First-principles data

TiS$_{2}$ (P6$_{3}$/mmc) by rev-vdW-DF2 => atomic volume 19.0 Å³ per atom [experiment: TiS2 (C2/m): volume = 39.12 Å³/atom (diffraction)]
Pt7Si (Fm-3m) by r²SCAN => computed band gap 0.00 eV
TlInBiH (P3m1) by r2SCAN+rVV10 => computed minimum direct energy gap 0.955 eV
HfNb$_{5}$WN$_{7}$ (I4mm) by OFR2 (remark: doubtful: it includes the strain energy of another functional's geometry) => ΔE$_{f}$ -1.19 eV/atom
W5V3 (Cmmm) by AM05 (remark: doubtful: it includes the strain energy of another functional's geometry) => ΔE$_{f}$ -0.08 eV/atom
CoNi2Pd (P4/mmm), +1% biaxial strain in the (001) plane by GGA-PBEsol => unit-cell parameter a 2.589 angstrom, c lattice constant 6.924 angstrom, mass per unit volume 10.12 g/cm^3, avg. NN distance r$_{NN}$ 2.466 angstrom, shortest Co–X distance (X in the first shell) 2.425 angstrom, largest Co–ligand distance in the first coordination shell 2.589 angstrom
antiperovskite Ba$_{3}$SnO (Pm$\bar{3}$m), ε_[001] = -3%, uniaxial by MACE-MPA-0 (machine-learned potential) => softest optical mode frequency at q = 0 (negative if unstable) 35.44 cm-1
Li2YScSe4 (P2/m) by DFT-LDA => m$_{h}$* (harmonic average over directions) 0.516 m_e, Hill shear modulus 35.42 GPa, VRH Young's modulus 87.44 GPa, ν$_{H}$ 0.234, polycrystalline longitudinal sound velocity 4.644 km s⁻¹
CdPb3S2SeTe (I4mm) by r²SCAN => ΔE$_{f}$ -0.58 eV/atom
CaLaZn (I4mm), ε_[100] = +1.6%, uniaxial by TM => DOS near E$_{F}$ (about ±0.2 eV) 0.965 states/eV per atom, mean Fermi velocity ⟨v$_{F}$⟩ 2.507 10⁵ m/s
CaTiO$_{3}$ (Amm2) by DD-r2SCANH => computed minimum direct energy gap 4.896 eV [experiment: CaTiO3 (orthorhombic perovskite, Pnma): smallest direct gap = 3.5 eV (Gamma-Gamma, approximate)]
SnGe$_{5}$ (P2$_{1}$/m), +1% (001) biaxial strain by HSE => computed band gap 0.00 eV
V$_{3}$GaC (Pm$\bar{3}$m) by MS-B86bl => net magnetic moment μ 0.45 Bohr magnetons per atom
VMo$_{2}$TaSe$_{8}$ (P3m1), ε_[11$\bar{2}$0] = -1.5%, uniaxial by HSE => net magnetic moment μ 0.13 Bohr magnetons per atom
CdHgZn$_{2}$Te$_{4}$ (Cm) by GGA-PBEsol (remark: without LO-TO splitting) => highest-frequency Γ mode without LO–TO splitting 179 cm-1
N (C222$_{1}$), pressurized to 0.5 GPa by MS1 => optical transition energy (median) 12.35 eV
TaCo4Si5 (P4/mmm) by HSE => ΔE$_{f}$ -0.14 eV/atom
Zr$_{6}$C$_{2}$N (P$\bar{3}$1m) by SevenNet-0 (machine-learned potential) => ΔE$_{f}$ -0.88 eV/atom
Rh$_{4}$PtNi (Pm) by r²SCAN => ΔE$_{f}$ 0.04 eV/atom
C3H3BrN2S3 (P21/m), -1.5% biaxial strain in the (001) plane, other dimensions held by r2SCAN+D3(BJ) => m$_{h}$* (harmonic average over directions) 2.348 m_e
Nb$_{4}$Mo (R$\bar{3}$m) by PET-OMat-S (machine-learned potential) => softest optical mode frequency at q = 0 (negative if unstable) 156.1 cm-1
Ca$_{2}$TiSnO$_{6}$ (Fm$\bar{3}$m), in the Pb$_{2}$TiSnO$_{6}$ lattice by HSEsol => computed minimum direct energy gap 4.604 eV
NbPt$_{3}$ (Pmmn) by PET-MAD-S 1.6 (machine-learned potential) => atomic volume 15.7 Å³ per atom [experiment: NbPt3 (P21/m): volume = 15.35 Å³/atom (diffraction)]
IrCo$_{8}$ (I4/mmm) by HSE (remark: doubtful: the cell isn't fully relaxed) => DOS near E$_{F}$ (about ±0.2 eV) 0.253 states/eV per atom, degree of spin polarisation around E$_{F}$ -26.55 %, largest local magnetic moment (spin contribution) 2.211 μB